DFT results

Experiment gives AuAgZn2 (Fm-3m) a volume of 15.60 Å³/atom (diffraction).
Task: estimate the DFT (PBE) result for Heusler AuAgZn2.
Answer: volume per atom 16.1 Å^3/atom